DFT results

We ran HSE06 on LuTaO4 (No. 13) and found that its calculated E_gap is 6.0 eV.
We ran HSE06 on Sr3Te2Br2 (No. 166) and found that its calculated E_gap is 3.2 eV.
We ran HSE06 on Ba2P2S6 (No. 14) and found that its calculated E_gap is 4.3 eV. In the lab, it shows a band gap of 4.3 eV (powder, 295 K, UV-vis diffuse reflectance).
When W4Si11N20 (No. 164) is calculated with HSE06, the calculated E_gap is 2.7 eV.
When Sr2Ru2O7 (No. 36) is calculated with HSE06, the calculated E_gap is 1.9 eV.
When LiMg7Sn3VO16 (No. 3) is calculated with HSE06, the calculated E_gap is 3.5 eV.
We ran r2SCAN on RhPt2Sn4 (No. 166) and found that its calculated E_gap is 0.0 eV.
When Ba3Zr2O6 (I4/mmm) is calculated with r2SCAN, the calculated E_gap is 0.0 eV.
When Lu5MgAl5SiO18 (No. 4) is calculated with HSE06, the calculated E_gap is 7.6 eV.
When BaLa5ZnS5 (No. 129) is calculated with r2SCAN, the calculated E_gap is 0.0 eV.
When La3BiO (No. 221) is calculated with r²SCAN+rVV10, the calculated E_gap is 0.0 eV.
We ran r²SCAN0 on PbSc7In7GeF48 (No. 1) and found that its calculated E_gap is 6.8 eV.
When Sr16Ti6IrTaO32 (No. 2) is calculated with r²SCANh, the calculated E_gap is 2.0 eV.
We ran HSE06 on LaNb3O6 (No. 193) and found that its calculated E_gap is 2.1 eV.
When ullmannite-type IrSbSe is calculated with G0W0 with spin-orbit coupling, the calculated E_gap is 1.7 eV.
We ran DD-r²SCANH with spin-orbit coupling on Zn3Se2S (No. 36) and found that its calculated E_gap is 3.2 eV.
We ran HSE06 on ZrSi2N4 (P-3m1) and found that its calculated E_gap is 1.9 eV.
We ran HSE06 on Ag3TaO4 (No. 217) and found that its calculated E_gap is 1.2 eV.
We ran HSE06 on Ca7Zn8Os(CO3)16 (R-3) and found that its calculated E_gap is 2.9 eV.
We ran r2SCAN on Ti2TaMoC4 (No. 194) and found that its calculated E_gap is 0.0 eV.
When Ag3F2 (No. 12) is calculated with HSE06, the calculated E_gap is 2.4 eV.
When BaAu2O4 (No. 65) is calculated with HSE06, the calculated E_gap is 3.0 eV.
When KNa3GeNb2TeO12 (R3) is calculated with r2SCAN, the calculated E_gap is 3.2 eV.
We ran r2SCAN on Pd6PbTe (Fm-3m) and found that its calculated E_gap is 0.0 eV.
We ran HSE06 on LaBiGa2O6 (No. 36) and found that its calculated E_gap is 4.7 eV.
We ran r²SCANh on K12Ti12TeS29 (No. 5) and found that its calculated E_gap is 2.0 eV.
We ran HSE06 on Si3Te2O12 (R-3) and found that its calculated E_gap is 5.0 eV.
We ran HSE06 on CaAgCl3 (No. 161) and found that its calculated E_gap is 4.3 eV.
We ran HSE06 on Ga3BAs4 (No. 121) and found that its calculated E_gap is 1.6 eV.
When K3Sc3Po2Se4 (C2/m) is calculated with r2SCAN, the calculated E_gap is 0.8 eV.
When KCu3Ni3In(P2O7)4 (No. 3) is calculated with r²SCAN+U, the calculated E_gap is 2.0 eV.
We ran r²SCANh on La16AuIn15O48 (P-1) and found that its calculated E_gap is 2.4 eV.